Al in Im-3m by GGA-PBE (remark: doubtful: the cell is unstable against strain in DFT) => elastic constant C11 42.36 GPa, elastic constant C12 82.18 GPa, elastic constant C44 44.44 GPa
TiGe in F4̄3m by GGA-PBE (remark: doubtful: the cell is unstable against strain in DFT) => elastic constant C11 52.54 GPa, elastic constant C12 65.07 GPa, elastic constant C44 -10.42 GPa
body-centered cubic lanthanum metal by PBE+D3 (remark: doubtful: the cell is unstable against strain in DFT) => elastic constant C11 -8.62 GPa, elastic constant C12 42.76 GPa, elastic constant C44 4.23 GPa; vs measured: C44 10 GPa (bcc, bcc phase, stabilised by temperature)
La₂NiAlO₆ in R3̄ by PET-OMat-S (machine-learned potential) => elastic constant C11 198.8 GPa, elastic constant C12 147.8 GPa, elastic constant C13 90.87 GPa, elastic constant C33 278.8 GPa, elastic constant C44 0.55 GPa
LaNbSe₄ in P4̄m2 by MACE-MPA-0 (machine-learned potential) (remark: doubtful) => elastic constant C11 79.27 GPa, elastic constant C12 61.93 GPa, elastic constant C13 51.66 GPa, elastic constant C33 137.7 GPa, elastic constant C44 6.35 GPa
BiGaN₂ in P3m1 by PET-MAD-S 1.6 (machine-learned potential) (remark: doubtful: the cell is unstable against strain in DFT) => elastic constant C11 234.1 GPa, elastic constant C12 85.28 GPa, elastic constant C13 32.00 GPa, elastic constant C33 90.34 GPa, elastic constant C44 -14.31 GPa
Mo in Fm-3m by rev-vdW-DF2 (remark: doubtful: the cell is unstable against strain in DFT) => elastic constant C11 122.6 GPa, elastic constant C12 315.8 GPa, elastic constant C44 2.82 GPa
ordered Nb₀.₅Ta₀.₅ in P4/mmm by PET-OMat-S (machine-learned potential) (remark: doubtful: the cell is unstable against strain in DFT) => elastic constant C11 253.3 GPa, elastic constant C12 120.5 GPa, elastic constant C13 134.0 GPa, elastic constant C33 239.2 GPa, elastic constant C44 25.01 GPa
Zr₂MoNb₂N₅ in R3m by PET-OMAD-S (machine-learned potential) => elastic constant C11 374.7 GPa, elastic constant C12 163.5 GPa, elastic constant C13 281.2 GPa, elastic constant C33 218.7 GPa, elastic constant C44 159.8 GPa
ZnPbSi in P63/mmc by GGA-PBEsol (remark: doubtful: the cell is unstable against strain in DFT) => elastic constant C11 -6.82 GPa, elastic constant C12 164.2 GPa, elastic constant C13 33.33 GPa, elastic constant C33 96.29 GPa, elastic constant C44 -13.19 GPa
Li₂O (lithia) in Pn3̄m by RPBE (remark: doubtful: the cell is unstable against strain in DFT) => elastic constant C11 43.93 GPa, elastic constant C12 48.84 GPa, elastic constant C44 29.08 GPa
ZnSnO₂ in P4mm by PBE+D3(BJ) (remark: doubtful: the cell is unstable against strain in DFT) => elastic constant C11 90.73 GPa, elastic constant C12 83.93 GPa, elastic constant C13 9.59 GPa, elastic constant C33 20.30 GPa, elastic constant C44 -5.14 GPa
Ba₂HfZrAs₄ in P4mm by MACE-MPA-0 (machine-learned potential) => elastic constant C11 36.41 GPa, elastic constant C12 95.21 GPa, elastic constant C13 18.73 GPa, elastic constant C33 67.44 GPa, elastic constant C44 8.89 GPa
face-centered cubic platinum by GFN1-xTB (tight binding) => elastic constant C11 196.6 GPa, elastic constant C12 192.1 GPa, elastic constant C44 -23.39 GPa; vs measured: C11 346.7 GPa (single crystal, 300 K), C12 250.7 GPa (fcc, 298 K), C44 77 GPa (fcc)
cuprite dicopper oxide by PET-OMat-S (machine-learned potential) => elastic constant C11 100.0 GPa, elastic constant C12 111.0 GPa, elastic constant C44 4.27 GPa; vs measured: C11 126.1 GPa (cuprite, 293 K), C12 105 GPa, C44 10.9 GPa (cubic)
AuScPb₂ in Fm3̄m by PET-MAD-S 1.6 (machine-learned potential) => elastic constant C11 32.70 GPa, elastic constant C12 66.03 GPa, elastic constant C44 -18.35 GPa
CoPt2Ni3Si6 in P4mm by SevenNet-l3i5 (machine-learned potential) => elastic constant C11 141.5 GPa, elastic constant C12 158.8 GPa, elastic constant C13 141.6 GPa, elastic constant C33 304.0 GPa, elastic constant C44 69.53 GPa
face-centered cubic gold by GGA-PBEsol (remark: doubtful) => elastic constant C11 195.1 GPa, Poisson's ratio (Hill average) 0.434, longitudinal speed of sound in a polycrystal 3.299 km/s; vs measured: C11 186 GPa (fcc, single crystal, 298 K), Poisson's ratio 0.42 (hard drawn), longitudinal speed of sound 3.24 km/s (polycrystal, 295 K)
RuCuGa₆ in P6̄m2 by PET-OMat-S (machine-learned potential) => elastic constant C11 84.13 GPa, elastic constant C12 131.2 GPa, elastic constant C13 58.34 GPa, elastic constant C33 125.8 GPa, elastic constant C44 5.54 GPa
BiGaSeTe₂ in R3m by PET-OMat-S+D3(BJ) (machine-learned potential) (remark: doubtful: the cell is unstable against strain in DFT) => elastic constant C11 2.56 GPa, elastic constant C12 90.77 GPa, elastic constant C13 25.26 GPa, elastic constant C33 41.60 GPa, elastic constant C44 -46.39 GPa
SbGa2P3 in I-4m2 by SevenNet-0 (machine-learned potential) (remark: doubtful: the cell is unstable against strain in DFT) => elastic constant C11 89.89 GPa, elastic constant C12 38.50 GPa, elastic constant C13 52.22 GPa, elastic constant C33 97.91 GPa, elastic constant C44 -3.74 GPa
Ti2V2GeSi in P4mm by PET-OMat-S (machine-learned potential) => elastic constant C11 169.7 GPa, elastic constant C12 174.9 GPa, elastic constant C13 92.09 GPa, elastic constant C33 303.5 GPa, elastic constant C44 79.60 GPa
In (indium metal) in Pm3̄m by PET-OMAD-S (machine-learned potential) => elastic constant C11 90.66 GPa, elastic constant C12 18.74 GPa, elastic constant C44 -10.13 GPa
CaZn3S4 in P3m1 by GGA-PBEsol (remark: doubtful: the cell is unstable against strain in DFT) => elastic constant C11 96.56 GPa, elastic constant C12 46.93 GPa, elastic constant C13 40.60 GPa, elastic constant C33 129.6 GPa, elastic constant C44 -60.32 GPa
face-centered cubic niobium metal by ADP (force field) (remark: doubtful: the cell is unstable against strain in DFT) => elastic constant C11 192.3 GPa, elastic constant C12 256.5 GPa, elastic constant C44 69.53 GPa
In₃Ga₂N₂As₃ in R3m by SevenNet-0 (machine-learned potential) => elastic constant C11 35.25 GPa, elastic constant C12 100.2 GPa, elastic constant C13 39.18 GPa, elastic constant C33 93.43 GPa, elastic constant C44 11.70 GPa
YGa3N4 in Pm-3m, on the lattice of ScGa3N4 by GFN1-xTB (tight binding) => elastic constant C11 -113.1 GPa, elastic constant C12 -438.6 GPa, elastic constant C44 74.62 GPa
RuNi2Ge in Fm-3m by SevenNet-l3i5 (machine-learned potential) => elastic constant C11 171.8 GPa, elastic constant C12 224.9 GPa, elastic constant C44 3.25 GPa
body-centered cubic ruthenium metal by GGA-PBEsol (remark: doubtful: the cell is unstable against strain in DFT) => elastic constant C11 62.09 GPa, elastic constant C12 442.9 GPa, elastic constant C44 194.5 GPa
LaAlO₃ (lanthanum aluminum oxide) in P3m1 by r²SCAN (remark: doubtful: the cell is unstable against strain in DFT) => elastic constant C11 159.2 GPa, elastic constant C12 134.8 GPa, elastic constant C13 58.40 GPa, elastic constant C33 73.83 GPa, elastic constant C44 30.98 GPa
BaCaCu2Se4 in P4/mmm by MACE-MPA-0 (machine-learned potential) => elastic constant C11 93.36 GPa, elastic constant C12 42.08 GPa, elastic constant C13 16.07 GPa, elastic constant C33 67.05 GPa, elastic constant C44 10.74 GPa
Cs5AgTe3 in P-62m by PET-OMat-S (machine-learned potential) => elastic constant C11 14.81 GPa, elastic constant C12 12.28 GPa, elastic constant C13 -0.01 GPa, elastic constant C33 12.87 GPa, elastic constant C44 -0.19 GPa